TASK run on BaC4N4PbS4 (C2) (remark: doubtful) finished: mean electron mass = 1.72 electron masses
DFT-PBEsol run on scandium tantalum carbide (ScTaC2) (R-3m), at the lattice parameters of YTaC2 finished: resistivity at 300 K = 42.7 μΩ cm
WC run on NbCu3 intermetallic (P4/mmm) finished: calculated band gap = 0.00 eV
MACE-MPA-0 (machine-learned potential) run on CuLi2S3SeV (Cm) finished: bulk modulus = 16 GPa
DFT-PBEsol run on orthorhombic MgSiN2 (Pna21), +0.75% biaxial strain in the (100) plane finished: static permittivity = 9.0 [experiment: unstrained MgSiN2 (Pna21): static permittivity = 9.5 (powder)]
DFT (r2SCAN) run on NiIr7 (Fm-3m) finished: density of states within about 0.2 eV of the Fermi level = 0.801 states/eV per atom, spin polarisation near the Fermi level = -9.73 %, largest spin moment on one atom = 1.120 μB
DFT-PBEsol run on copper aluminum iodide (CuAlI4) (I-4) (remark: doubtful) finished: hole mass (harmonic mean over directions) = 0.970 m_e
r²SCAN+rVV10 run on lanthanum nickel aluminum germanide (LaNiAl4Ge2) (R-3m), under biaxial strain of +2% in the (0001) plane, other dimensions fixed finished: density of states within about 0.2 eV of the Fermi level = 0.211 states/eV per atom, energy relative to the unstrained cell = 10.57 meV/atom, mean in-plane stress, positive in tension = 4.178 GPa
PET-OMat-S (machine-learned potential) run on TiTaCN (P31m) finished: shear modulus (Hill average) = 111.0 GPa, Young's modulus (Hill average) = 286.3 GPa, elastic constant C11 = 348.1 GPa, elastic constant C12 = 182.8 GPa, elastic constant C13 = 113.8 GPa, elastic constant C33 = 529.7 GPa
r²SCAN+rVV10 run on K4NiP2S8 (P-1) finished: calculated band gap = 1.52 eV
DFT (LDA) run on MgCu2SiS4 (I-42m) finished: lowest optical phonon at the zone centre (negative if imaginary) = 79.16 cm⁻¹
HSEsol run on CGe4Si (P3m1) finished: calculated band gap = 0.00 eV